DFT results

According to vdW-DF2, D022 VPt3 has a formation energy of -0.41 eV/atom. In experiments on it, the formation enthalpy is -110 kJ/mol (direct synthesis calorimetry at 1473 K). At the PBE+D3 level, MnP-type platinum monogermanide shows a formation energy of -0.49 eV/atom. As measured, PtGe (Pnma) has a formation enthalpy of -91 kJ/mol (by direct synthesis calorimetry). According to GGA-PBEsol, Ta4AlC3 MAX phase has a formation energy of -0.65 eV/atom. According to PBE+D3, AlB2-type zirconium diboride has a formation energy of -1.09 eV/atom. Experimentally, ZrB2 (P6/mmm) has a formation enthalpy of -322.6 kJ/mol (C32, 298 K). According to HSE06, orthorhombic perovskite sodium manganese trifluoride has a formation energy of -2.90 eV/atom. According to HSE06, Rh3 Th7 (P63mc) has a formation energy of -0.70 eV/atom. As measured, it has a formation enthalpy of -757.3 kJ/mol, or -0.7849 eV/atom (hexagonal, 298 K). According to r²SCAN, rock salt calcium telluride has a formation energy of -1.93 eV/atom. Experimentally, it has a formation enthalpy of -63 kcal/mol, or -1.37 eV/atom. According to r²SCAN+rVV10, strontianite (SrCO3) (Pnma) has a formation energy of -2.51 eV/atom. As measured, SrCO3 (Pnma) has a formation enthalpy of -290.9 kcal/mol (298 K).